Within SevenNet-0+D3(BJ) (machine-learned potential), half-Heusler TiNiGe [F-43m] is found to have a compression modulus of 161 GPa.
Within PET-OMat-S (machine-learned potential), BaZrAl6 [P4/mmm] is found to have a VRH shear modulus G of 39.16 GPa, an E$_{Hill}$ of 96.38 GPa, an elastic stiffness constant C$_{11}$ of 108.1 GPa, an elastic stiffness constant C$_{12}$ of 42.60 GPa, an elastic stiffness constant C$_{13}$ of 34.15 GPa and an elastic stiffness constant C$_{33}$ of 99.91 GPa.
Within PBEsol, AgCu$_{2}$TiW [I4mm, tetragonal] is found to have an electronic density of states near the Fermi level (within about 0.2 eV) of 0.864 states/eV per atom.
Within GW (G0W0@PBE), F$_{2}$Ge [P2$_{1}$2$_{1}$2$_{1}$, orthorhombic] is found to have a computed direct gap E$_{g}$,dir of 6.489 eV.
Within PBE, O$_{2}$PdSr [P4/mmm, tetragonal] is found to have a crystal density of 6.419 g/cm3, an average nearest-neighbor distance of 2.210 Å, an a-axis lattice constant of 4.101 Å, a cell parameter along the c axis of 3.477 Å and an avg. NN distance at the Sr site (4 neighbors) of 2.688 Å.
Al$_{3}$GaO$_{6}$ [R-3, rhombohedral] ((0001) biaxial strain, ε = +2%) was studied in PBEsol, where its lattice strain perpendicular to the (0001) planes equals -1.117 %.
Within PBEsol, Ga$_{2}$Zr$_{3}$ [P4/mbm, tetragonal] is found to have an electronic density of states near the Fermi level (within about 0.2 eV) of 1.108 states/eV per atom.
AuCu$_{3}$Sn$_{4}$ [Pmma, orthorhombic] ((001) biaxial strain, ε = +1%) was studied in r2SCAN, where its electronic density of states near the Fermi level (within about 0.4 eV) equals 0.327 states/eV per atom, its total energy per atom referenced to zero strain equals 1.448 meV per atom and its average in-plane stress (tensile positive) equals 1.322 GPa.
O$_{4}$PtRh [Cmmm, orthorhombic] (uniaxial [010] strain of -0.75%) was studied in PBEsol, where its maximum first-shell Rh–neighbour separation r$_{max}$ equals 1.977 Å and its average transverse strain equals 0.139 %.
In$_{3}$P$_{2}$Sb [Imm2, orthorhombic] was studied in PBEsol, where its lowest zone-center optical phonon frequency (negative if imaginary) equals 46.72 cm-1.
MoS$_{2}$Te$_{2}$W [P-6m2, hexagonal] was studied in r²SCAN+rVV10, where its atomic volume equals 21.5 Å³/atom.
Within PBEsol, layered hexagonal NSc (uniaxial [0001] strain of -1%) is found to have an average transverse strain of 0.231 %.
Within PBEsol, TiTaNbC3 [Pm] is found to have an atomic volume of 10.7 Å³/atom.
AlIn [P4/mmm, tetragonal] (uniaxial [001] strain of +1.5%) was studied in PBE, where its lowest zone-center optical phonon frequency (negative if imaginary) equals 96.93 cm-1.
Cl$_{3}$CsNi [P6$_{3}$/mmc, hexagonal] (uniaxial [0001] strain of +1.2%) was studied in PBEsol, where its computed energy gap equals 0.88 eV. In experiments on unstrained Cl3CsNi (P63/mmc), the optical gap is 3.51 eV (powder, diffuse reflectance).
hexagonal Si$_{2}$Y was studied in PBEsol (remark: doubtful), where its average nearest-neighbor distance equals 2.584 Å and its avg. NN distance at the Si site (3 neighbors) equals 2.352 Å.
Within PBE, O$_{6}$PbSn$_{2}$Sr [I-42m, tetragonal] (uniaxial [110] strain of -1%) is found to have an average transverse strain of 0.263 %.
Ir$_{2}$O$_{8}$RuW [Cmmm, orthorhombic] ((010) biaxial strain, ε = +1%) was studied in r2SCAN, where its electronic density of states near the Fermi level (within about 0.4 eV) equals 0.372 states/eV per atom.
Within r2SCAN, CdAs2 [I4122] (remark: without LO-TO splitting) is found to have a maximum zone-center phonon frequency (no LO-TO splitting) of 257 cm-1.
Within rVV10, S$_{2}$Te$_{2}$WZr [P3m1, trigonal] is found to have a N(E$_{F}$) of 0.430 states/eV per atom.
Within PBE, K$_{2}$O$_{7}$Si$_{2}$Sr$_{2}$ [P-3, trigonal] is found to have a CBM effective mass of 0.51 m_0.
In3AlB2N6 [P31m] was studied in r2SCAN, where its hole effective mass (harmonic mean over directions) equals 0.490 m_0.
Co$_{3}$NiSi$_{8}$ [R-3m, rhombohedral] (uniaxial [11-20] strain of -0.5%) was studied in PET-OMAD-S (machine-learned potential), where its atomic volume equals 12.6 Å³/atom.
O$_{8}$TiV$_{3}$ [Cm, monoclinic] ((001) biaxial strain, ε = -1.2%) was studied in PBEsol, where its computed energy gap equals 0.00 eV.